According to HSE06, Ge2HgS2Te (P-3m1) (remark: doubtful) has a calculated min. direct gap of 1.181 eV.
According to HSE06, RhSnTe (P2₁/c, No. 14) (at p = 0.5 GPa) has a calculated min. direct gap of 0.696 eV.
According to DD-RSH-CAM, orthorhombic MgSiN₂ (Pna2₁, No. 33) (-0.8% [001] uniaxial strain) has a calculated min. direct gap of 6.920 eV. Experiment gives MgSiN2 (Pna21) a smallest direct gap of 6.35 eV (film, optical transmittance).
According to OFR2, MgYNO (Pca2₁, No. 29) (in the MgLaNO lattice) has a calculated min. direct gap of 2.318 eV.
According to r²SCAN0, In₂PbZrO₆ (R3, No. 146) (in the Sc₂PbZrO₆ lattice) has a calculated min. direct gap of 5.213 eV and a median optical transition energy of 9.585 eV.
According to HSE06, NaSeO₄ (P1̄, No. 2) has a calculated min. direct gap of 5.144 eV.
According to HSE06, BaCaPb (Pnma, No. 62) (biaxially strained by -1.5% in the (100) plane) has a calculated min. direct gap of 0.702 eV.
At the LDA level, PICl6 (P-421m) (at 8 GPa) shows a calculated min. direct gap of 2.591 eV.
According to HSE06, AlB₂P₂Sb (P3m1, No. 156) has a calculated min. direct gap of 1.344 eV.
At the HSE06 level, NaCuI₆ (P1̄, No. 2) shows a calculated min. direct gap of 0.929 eV, a Voigt–Reuss–Hill shear modulus of 2.99 GPa, an isotropic Young's modulus in the Voigt–Reuss–Hill (VRH) scheme of 7.57 GPa, a Poisson's ratio (Hill) of 0.263, a longitudinal sound velocity v_l (polycrystalline) of 1.544 km/s and an aggregate shear-wave velocity V_S of 0.875 km/s.
According to HSE06, RbKLiAs (P2₁/m, No. 11) has a calculated min. direct gap of 1.454 eV.
According to PBEsol, LiAgAlInS₄ (I4̄, No. 82) (+2.25% [001]/[100] shear strain) has a calculated min. direct gap of 1.809 eV.
At the PBE0 level, In₃Al₂Sb₃As₂ (Cm, No. 8) (at p = 0.5 GPa) shows a calculated min. direct gap of 1.439 eV.
At the HSE06+D3 level, CH₃N₃O₂Se (P1̄, No. 2) (+1.6% (010) biaxial strain, out-of-plane dimension fixed) shows a calculated min. direct gap of 5.185 eV.
At the AM05 level, MgLu₂O₄ (Cmce, No. 64) shows a calculated min. direct gap of 3.699 eV.
According to CAM-B3LYP, Ag2HgSiSe4 (I-42m) has a calculated min. direct gap of 3.450 eV.